r2SCAN predicts that Ba2 O6 Pa1 Pr1 [P2_1/c] has a V/N of 18 A^3/atom. r2SCAN predicts that ZrNi5Pt6 [Cmmm] has a V/N of 14 A^3/atom. r2SCAN predicts that C1 Sc2 Y2 [P-3m1] has a V/N of 24 A^3/atom. r²SCAN+rVV10 gives Pb4 S5 Sr1 [Immm] a V/N of 26 A^3/atom. r²SCAN+rVV10 gives Na1 Rb1 Se2 Tl1 [C2/m] a V/N of 34 A^3/atom. r2SCAN gives TiP4O12 [C2/c] a V/N of 12 A^3/atom. r²SCAN+rVV10 gives K3MnU2Se6 [C2/m] a V/N of 29 A^3/atom. r2SCAN gives vaterite-type ErBO3 [C2/c] a V/N of 11 A^3/atom. As measured, ErBO3 (C2/c) has a volume of 10.79 Å³/atom (293 K, diffraction).